crystal & space group & system & method & remark & result & observed \\
\hline
Pb5CdSeTe5 & P3m1 & - & r2SCAN meta-GGA & - & directionally averaged hole effective mass (harmonic mean) 0.207 m_0 & - \\
tetragonal Cs$_{2}$KCrBrCl$_{5}$ & I4mm & - & SevenNet-l3i5 (machine-learned potential) & without LO-TO splitting & top zone-centre optical mode 294 cm^-1 & - \\
MnB4 & Immm & +1.5% shear strain between [001] and [100] & PBEsol+DMFT & - & largest screened d-shell local moment in the paramagnetic phase 0.457 μ_B; maximum instantaneous local moment of a d shell 1.800 μ_B; quasiparticle mass enhancement 1.981 & - \\
V3CoGaTe8 & R3m & - & GGA-PBEsol & - & formation energy -0.28 eV/atom & - \\
tetragonal ScRhInAl$_{4}$ & P4/mmm & - & GGA-PBEsol & - & frequency of the lowest Γ-point optical mode (negative values denote imaginary frequencies) 115.2 cm^-1 & - \\
tetragonal Ru$_{2}$Ni$_{2}$Cu$_{2}$AlGa & P4mm & - & GGA-PBEsol & - & DOS within ~0.2 eV of E$_{F}$ 1.012 states/eV per atom & - \\
CsGeSbI6 & P312 & - & r2SCAN meta-GGA & - & elastic constant C$_{33}$ 9.85 GPa; elastic constant C$_{44}$ 4.01 GPa; isotropic Poisson ratio (VRH) 0.331; v$_{L}$ (polycrystal) 1.938 km/s; S-wave velocity of the polycrystalline material 0.974 km/s; Debye temperature derived from elastic moduli 87.89 K & - \\
orthorhombic Sc$_{3}$Nb$_{3}$Rh$_{4}$In$_{6}$ & Amm2 & - & DFT-LDA & doubtful: it includes the strain energy of another functional's geometry & formation energy -0.46 eV/atom & - \\
Ga2S2Te & I41md & -3% biaxial strain in the (110) plane & r2SCAN meta-GGA & - & calculated direct gap E$_{g}$,dir 2.363 eV & - \\
tetragonal K$_{2}$ZrI$_{4}$Br$_{2}$ & I4/m & - & GGA-PBEsol & doubtful & m$_{e}$* 1.06 m_0 & - \\
tetragonal NaCdSi & P4/nmm & - & DFT-LDA & - & DOS within ~0.2 eV of E$_{F}$ 0.370 states/eV per atom & - \\
monoclinic InAl$_{3}$BN$_{5}$ & Cm & - & SCAN & doubtful & directionally averaged hole effective mass (harmonic mean) 1.008 m_0 & - \\
triclinic C$_{4}$H$_{10}$N$_{4}$O$_{2}$ & P$\bar{1}$ & external pressure of 1 GPa & r2SCAN+D3(BJ) & - & V/N 7.6 Å^3/atom & C4H10N4O2 (P-1) at ambient pressure: volume = 8.77 Å³/atom (295 K, diffraction) \\
rhombohedral Ni$_{4}$ZnO$_{8}$ & R$\bar{3}$m & - & CHGNet 0.3.0 (machine-learned potential) & - & frequency of the lowest Γ-point optical mode (negative values denote imaginary frequencies) 100.9 cm^-1 & - \\
orthorhombic CaCoGe & Pnma & external pressure of 6 GPa & HISS & - & V/N 16.0 Å^3/atom & - \\
YCuZnGa2 & I4mm & - & OFR2 & - & calculated band gap 0.00 eV & - \\
tetragonal MgCu$_{2}$Ga & I$\bar{4}$m2 & - & rVV10 & doubtful: it includes the strain energy of another functional's geometry & formation energy -0.06 eV/atom & - \\
hexagonal Zr$_{2}$N$_{2}$Te & P6$_{3}$/mmc & - & HSE06 hybrid DFT & - & DOS within ~0.2 eV of E$_{F}$ 0.056 states/eV per atom & - \\
trigonal HfGeSi$_{2}$O$_{8}$ & P3 & biaxially strained by +1.6% in the (0001) plane & TPSS & - & m$_{e}$* 0.68 m_0 & - \\
rhombohedral W$_{6}$AgSe$_{8}$ & R$\bar{3}$ & fixed Cr$_{6}$AgSe$_{8}$ cell & HSE06 hybrid DFT & - & DOS within ~0.4 eV of E$_{F}$ 0.401 states/eV per atom & - \\
Sc2O2Se & Immm & - & DFT-LDA & doubtful: it includes the strain energy of another functional's geometry & formation energy -3.20 eV/atom & - \\
monoclinic Pb$_{6}$SSe$_{2}$Te$_{3}$ & C2/m & - & LAK & - & calculated band gap 1.27 eV & - \\
Gd2CN2O2 & P-3m1 & +1.5% biaxial strain in the (0001) plane & HSE06 hybrid DFT & - & directionally averaged hole effective mass (harmonic mean) 3.100 m_0; largest atomic spin magnetic moment 6.929 μ_B & - \\
monoclinic K$_{4}$Pt$_{2}$Te$_{3}$Se & Cm & biaxially strained by +1.6% in the (100) plane & TASK & - & calculated band gap 1.46 eV & - \\
tetragonal VMn$_{2}$Si & P4/mmm & - & r2SCAN meta-GGA & doubtful & formation energy -0.32 eV/atom & - \\
hexagonal ZrOTe & P6$_{3}$mc & - & r2SCAN+D3(BJ) & - & formation energy -2.20 eV/atom & - \\
cubic W$_{3}$Ir & Pm$\bar{3}$n & - & MACE-MPA-0 (machine-learned potential) & without LO-TO splitting & top zone-centre optical mode 156 cm^-1 & - \\
monoclinic Pb$_{3}$S$_{2}$Se & C2/c & - & GGA-PBEsol & - & cell parameter a 7.309 Å; lattice parameter b 12.68 Å; c-axis lattice parameter 7.313 Å; mass density 7.950 g/cm3; avg. NN distance r$_{NN}$ 2.953 Å; angle between the a and c axes of the conventional cell 109.5 degrees & - \\
Ba3CaAg4Se2Te2F4 & I4mm & +0.8% biaxial strain in the (001) plane & HSE06 hybrid DFT & - & cell parameter a 6.253 Å; c-axis lattice parameter 18.94 Å; mass density 6.156 g/cm3; avg. NN distance r$_{NN}$ 2.636 Å; smallest first-neighbour distance of silver 2.775 Å; first-shell Ag bond distance (max.) 3.184 Å & - \\
orthorhombic CF$_{3}$I & Cmce & external pressure of 1 GPa & r2SCAN+D3(BJ) & - & m$_{e}$* 7.59 m_0 & - \\
monoclinic Al$_{3}$S$_{4}$ & C2/m & - & MS0 & - & DOS within ~0.2 eV of E$_{F}$ 0.144 states/eV per atom & - \\
Zr3Ga4 & Immm & +1% biaxial strain in the (001) plane, other dimensions held & GGA-PBEsol & - & DOS within ~0.2 eV of E$_{F}$ 0.483 states/eV per atom; E(ε) − E(0) 2.842 meV atom⁻¹; mean in-plane stress (negative in compression) 2.722 GPa & - \\